DFT results

* cubic YLu<sub>3</sub>Ni<sub>4</sub>Sb<sub>4</sub> (P-43m, cubic), under an applied pressure of 12 GPa: DFT (r2SCAN) average volume per atom 18.5 Å3/atom
* LiMnO2 (P2/c): SevenNet-0 (machine-learned potential) average volume per atom 9.7 Å3/atom; vs measured: LiMnO2 (Pmmn): volume 9.23 Å³/atom (diffraction)
* ordered ZrPCl<sub>0.5</sub>Br<sub>0.5</sub>, ultrathin sheet, biaxial strain ε<sub>∥</sub> = -1%: PET-OMat-S (machine-learned potential) elastic strain energy 0.949 meV per atom, average in-plane stress (tensile positive) -0.695 N/m
* orthorhombic ordered CdS<sub>0.5</sub>Se<sub>0.5</sub> (Pmc2<sub>1</sub>, orthorhombic), Pmc21-type order, 67% pairs of dissimilar atoms: DFT-PBE E − E(Pm ordering) -0.963 meV per atom
* trigonal ScAl<sub>2</sub>N<sub>3</sub> (P3m1, trigonal): revPBE average volume per atom 12.1 Å3/atom
* L11 NiCu, biaxially strained by -1.2% in the (0001) plane: DFT (LDA) average v<sub>F</sub> 3.668 10⁵ m/s
* monoclinic ordered Si<sub>0.5</sub>Ge<sub>0.5</sub> (P2/c, monoclinic), biaxially strained by +3% in the (001) plane: DFT-PBE lattice parameter along the a axis 2.855 Å, length of lattice vector b 7.333 Å, unit-cell edge length c 3.745 Å, density 4.613 g/cm³, mean nearest-neighbour distance 2.549 Å, shortest bond length from Si to its first coordination sphere 2.475 Å
* orthorhombic ZrNbW<sub>2</sub>N<sub>4</sub> (Pmm2, orthorhombic): DFT-PBE (remark: doubtful: it includes the strain energy of another functional's geometry) formation energy per atom -0.84 eV atom⁻¹